Computed values

Sc6In4GaSn intermetallic (space group I4/mmm) / r2SCAN / density of states within about 0.4 eV of the Fermi energy 0.848 states/eV per atom / Γ-point frequency of the computational cell's topmost phonon branch 252.6 cm-1 / mixing enthalpy with respect to P4/mmm Sc3In2Ga and P4/mmm Sc3In2Sn 0.930 meV/atom
ZrAgIn intermetallic (space group Cmcm) / HISS / density of states within about 0.4 eV of the Fermi energy 0.530 states/eV per atom
zirconium titanium niobium nitride ZrTiNbN3 (space group I4mm) / r2SCAN / density of states within about 0.4 eV of the Fermi energy 0.423 states/eV per atom
PtZn2Au intermetallic (space group P4/mmm) / HSE06 / density of states within about 0.4 eV of the Fermi energy 0.230 states/eV per atom / Γ-point frequency of the computational cell's topmost phonon branch 195.1 cm-1
Ca3YLu2Ir6 intermetallic (space group Cmmm) / LDA / density of states within about 0.4 eV of the Fermi energy 0.429 states/eV per atom
HfZr3Au8 intermetallic (space group Immm) / r2SCAN / density of states within about 0.4 eV of the Fermi energy 0.487 states/eV per atom
Nb2VAu2 intermetallic (space group Fmmm) / LDA / density of states within about 0.4 eV of the Fermi energy 0.743 states/eV per atom
A15 Mo3Pt (space group Pm-3n) / optB86b-vdW / density of states within about 0.4 eV of the Fermi energy 1.032 states/eV per atom
FeMn2Pt2Ni4 intermetallic (space group Immm) / HSE06 (remark: not the ground state; doubtful: it relaxed to a cell whose proportions differ from the given one's by over 8%) / density of states within about 0.4 eV of the Fermi energy 0.270 states/eV per atom / near-EF spin polarization -19.39 % / max. atomic spin moment ms 4.110 μ_B
Sc2Co4BCSi2 (space group Amm2) / PBEsol / density of states within about 0.4 eV of the Fermi energy 0.489 states/eV per atom / shear modulus (VRH average) 124.5 GPa / Young's modulus (Voigt–Reuss–Hill average) 310.6 GPa / Γ-point frequency of the computational cell's topmost phonon branch 565.9 cm-1 / mixing enthalpy with respect to I4mm ScCo2BSi and I4mm ScCo2CSi -5.686 meV/atom / Poisson's ratio from the Hill-averaged bulk and shear moduli 0.248
Ru2Ni4AlGe5 (space group I4/mmm) / LDA+SOC / density of states within about 0.4 eV of the Fermi energy 0.420 states/eV per atom
gallium (Ga) (space group R-3m) / HSE06 / density of states within about 0.4 eV of the Fermi energy 0.195 states/eV per atom
In5AlN3P3 (space group P3m1) / MS-B86bl / density of states within about 0.4 eV of the Fermi energy 0.060 states/eV per atom
magnesiocoulsonite (MgV2O4), uniaxially strained by +1.6% along [001] / r2SCAN (remark: not the ground state) / density of states within about 0.4 eV of the Fermi energy 0.502 states/eV per atom / near-EF spin polarization 99.63 % / max. atomic spin moment ms 1.647 μ_B / E(ε) − E(0) 0.509 meV/atom / uniaxial tensile stress (negative in compression) 1.115 GPa [experiment: MgV2O4 (Fd-3m): ordered moment = 0.47 μB (for V, the component along c, at a low temperature, by neutron diffraction, on a single crystal)]
silver nickel tin sulfide Ag2NiSnS4 (space group Fmm2) / optB86b-vdW / density of states within about 0.4 eV of the Fermi energy 0.632 states/eV per atom / max. atomic spin moment ms 0.407 μ_B
NiPt2Au9 intermetallic (space group C2/m), +1.5% (001) biaxial strain / r2SCAN / density of states within about 0.4 eV of the Fermi energy 0.518 states/eV per atom / E(ε) − E(0) 3.449 meV/atom / average in-plane stress (tensile positive) 2.204 GPa